Calculated properties

Task: estimate the DFT-HSE06 result for triclinic LiTe in P1̄, no. 2.
Answer: calculated direct band gap 1.044 eV

Task: estimate the DFT-PBEsol result for MgCd2S2Se in Imm2 (at 3 GPa).
Answer: calculated direct band gap 1.490 eV

Task: estimate the PBEsol+SOC result for orthorhombic Cs₃TaTe₂Po₂ in Fmm2, no. 42.
Answer: calculated direct band gap 1.105 eV

Q: What does WC give for rhombohedral MgCN₂ in R3̄m, no. 166 (biaxial ε_∥ = -2%, (0001) plane)?
A: The calculated direct band gap is 4.660 eV.

Q: What does DFT-HSE06 give for SnS in Cmc21 (-4.5% biaxial strain in the (001) plane, other dimensions held)?
A: The calculated direct band gap is 1.402 eV.
Experimentally, unstrained SnS (orthorhombic layered, Pnma) has a smallest direct gap of 1.33 eV (single crystal, 300 K, spectroscopic ellipsometry).

Q: What does GW (G0W0@r2SCAN) give for triclinic PdO₂F₂ in P1̄, no. 2?
A: The calculated direct band gap is 2.456 eV.

Task: estimate the r2SCAN+SOC result for trigonal BeZn₂Te₃ in P3m1, no. 156.
Answer: calculated direct band gap 2.005 eV

Task: estimate the GW (G0W0@r2SCAN) result for tetragonal Al₂CS in P4̄m2, no. 115 (under 6 GPa pressure).
Answer: calculated direct band gap 2.508 eV

Task: estimate the DFT-PBEsol result for orthorhombic Sr₂SnO₄ in Cmce, no. 64 (biaxial ε_∥ = -2%, (100) plane).
Answer: calculated direct band gap 3.360 eV
In the lab, unstrained Sr2SnO4 (Cmce) shows an optical gap of 4.6 eV (roughly, at an unstated temperature, by optical absorption).

Q: What does GW (G0W0@HSE06) give for trigonal Mg₂CdZn₃Te₆ in P3m1, no. 156 (biaxial ε_∥ = +2.4%, (0001) plane)?
A: The calculated direct band gap is 2.376 eV.

Task: estimate the DFT-PBEsol result for trigonal AlB₅N₆ in P3m1, no. 156 (+2.25% equibiaxial strain in (0001), other strain components zero).
Answer: calculated direct band gap 4.859 eV

Task: estimate the DFT-HSE06 result for orthorhombic Mg₃Zn₂Se₂Te₃ in Imm2, no. 44 (with the lattice vectors of Cd₃Zn₂Se₂Te₃).
Answer: calculated direct band gap 2.419 eV